Computed values

Na2PdH4 (space group I4/mmm) by r2SCAN meta-GGA → calculated band-gap energy 2.52 eV
YScN2 (space group P4/mmm) by HSE06 hybrid DFT → calculated band-gap energy 1.01 eV
Mg2Zn3Te5(010) surface (space group R3m), 6.6 Å thick film by DFT (PBEsol) → calculated band-gap energy 1.95 eV
Nb2Cr2CN(110) surface (space group P4mm), 6.4 Å thick film by optB88-vdW → calculated band-gap energy 0.00 eV
Pb2SSe (space group R-3m), (11-20) surface, 8.6 Å film by HSE06 hybrid DFT → calculated band-gap energy 1.89 eV [experiment: bulk PbS0.5Se0.5 (alloy, Fm-3m): band gap = 0.33 eV (300 K)]
Ge2Sb2Se5 (space group P-3m1), two-dimensional crystal, number of layers: 1 by GLLB-SC → calculated band-gap energy 1.07 eV
chalcopyrite-type zinc germanium phosphide(110) surface, 5.8 Å thick film by DFT (PBE) → calculated band-gap energy 0.33 eV [experiment: bulk ZnGeP2 (I-42d): band gap = 2.0 eV (single crystal, absorption edge and electroreflectance)]
VFeCo2N (space group Pmmm) by optB88-vdW → calculated band-gap energy 0.00 eV
MnFePdNi2Pt3 (space group Amm2) by LAK → calculated band-gap energy 0.00 eV
TiSiC2(10-10) surface (space group P6_3mc), 5.5 Å thick film by DFT (PBE) → calculated band-gap energy 0.41 eV
ZnHg2S2Se(11-20) surface (space group P3m1), 8.3 Å thick film by DFT (PBE) → calculated band-gap energy 1.07 eV
hcp nickel(0001) surface (space group P6_3/mmc), 11.9 Å thick film by DFT (PBE) → calculated band-gap energy 0.00 eV [experiment: bulk Ni (Fm-3m): band gap = 0 eV (a metal, no gap)]